Calculated properties

r²SCAN predicts that KTi3N4 in R-3m has a weighted surface energy of the Wulff shape of 0.78 J/m^2, a fraction of the Wulff shape covered by the predominant {hkl} family of 65 %, an equilibrium crystal shape (ECS) flatness of 1.78, a particle elongation (Gibbs–Wulff construction) of 1, a sphericity of the equilibrium crystal shape of 0.80 and a formation energy of a 5-nanometer particle of -1.451 eV/atom.

r2SCAN+rVV10 predicts that Ti3V2As3 in P63/mcm (remark: the magnetic order is undecided) has a magnetic moment of 0.06 μB/atom.

r²SCAN gives a (100) slab of Na$_{3}$SrNb$_{4}$O$_{12}$ in P4$_{2}$mc a surface energy σ of 1.14 J/m^2.

r²SCAN predicts that Ba$_{2}$Zn(BO$_{3}$)$_{2}$ in C2/m has a ΔE$_{f}$ of -2.73 eV/atom.

r2SCAN+rVV10 gives CsTh2I5 in P-1 a volume of 42.1 Å3/atom.

r²SCAN predicts that ZrNiP2 in P4/nmm has a mass density of 6.07 g cm⁻³, a formation energy ΔE$_{cp}$ relative to the most competing phases of 26 meV/atom, a cohesive energy of 5.30 eV/atom and a N(E$_{F}$) of 0.26 per eV per atom.

r²SCAN gives Nb$_{6}$C$_{3}$N$_{2}$ in C2/m a magnetic moment of 0.00 μB/atom.

r²SCAN gives Al20AsN19 in Pm a bulk modulus B$_{0}$ of 197 GPa.

r2SCAN+rVV10 gives BiSi$_{3}$Te$_{6}$ in C2/m a ΔE$_{f}$ of -0.13 eV/atom.

r2SCAN+rVV10 gives MgInAsTe in P3m1 a ΔE$_{f}$ of -0.64 eV/atom.

r2SCAN+rVV10 gives CsAlTiO$_{4}$ in Pna2$_{1}$ a modulus of rigidity of 21 GPa and a modulus of elasticity of 53 GPa.

r2SCAN+U predicts that Ca$_{2}$Co$_{3}$O$_{8}$ in R-3m (remark: the magnetic order is undecided) has a magnetic moment of 0.23 μB/atom.

r²SCAN gives Pt$_{5}$Ga$_{3}$ in Cmmm a volume of 14.9 Å3/atom. Experiment gives it a volume of 14.74 Å³/atom (diffraction).

r²SCAN predicts that BaNiAl$_{4}$Si$_{2}$ in R-3m has a magnetic moment of 0.00 μB/atom.

the study of a defect (r2SCAN, against HSE06's band edges, with one trapped carrier's self-interaction removed) predicts that a Pb substitutional on Bi in YBi$_{3}$O$_{6}$ in R-3 has a defect formation energy at mid-gap under the most favorable growth conditions of -0.10 eV.

r²SCAN predicts that Ca$_{3}$LaH$_{9}$ in Cm has an ion-clamped dielectric constant (r²SCAN) of 4.29.